Computed values

* Cu2Te2Se (P-1): r²SCAN volume 24 Å³ per atom
* Li<sub>16</sub>Zn<sub>8</sub>Al<sub>16</sub>Se<sub>39</sub> (P1, no. 1): r2SCAN+rVV10 computed band gap 2.7 eV
* AlSiO<sub>2</sub>(AsO<sub>4</sub>) (P2<sub>1</sub>2<sub>1</sub>2<sub>1</sub>, no. 19): r2SCAN+rVV10, without spin-orbit coupling, over all directions mean electron effective mass 0.61 electron masses
* Sr<sub>2</sub>Pb<sub>6</sub>La<sub>4</sub>V<sub>5</sub>S<sub>22</sub> (P-1, no. 2), element: S: r²SCAN mean screening shift of S 2p3/2 0.25 eV
* pyrochlore Bi<sub>2</sub>Zr<sub>2</sub>O<sub>7</sub>: HSE06 computed band gap 4.0 eV [observed: Bi2Zr2O7 (defect fluorite, Fm-3m): band gap 2.27 eV (powder, UV-Vis-NIR diffuse reflectance)]
* Na<sub>2</sub>SnSe<sub>2</sub>S (C2/m, no. 12): r²SCAN formation energy -1.0 eV per atom
* Ga<sub>2</sub>O<sub>3</sub> (P-3m1, no. 164): HSE06 computed band gap 1.9 eV [observed: Ga2O3 (beta (monoclinic), C2/m): band gap 4.7 eV (XPS O 1s energy loss)]
* LaNb<sub>3</sub>O<sub>6</sub> (P6<sub>3</sub>/mcm, no. 193): r²SCAN formation energy -3.0 eV per atom
* Ca3TeSeS (#156): r2SCAN+rVV10 density 3.72 g/cm³, energy above competing phases 35 meV/atom, cohesive energy 4.70 eV/atom
* Ni7PtGa16S32 (C2/m), (001) surface: r2SCAN+rVV10 surface energy 0.1 J/m²
* Mn<sub>2</sub>FeGa<sub>2</sub>Al (Cmmm, no. 65): r²SCAN bulk modulus 112 GPa
* MgS (P4/m, no. 83): r2SCANh net magnetic moment 0.0 μB per atom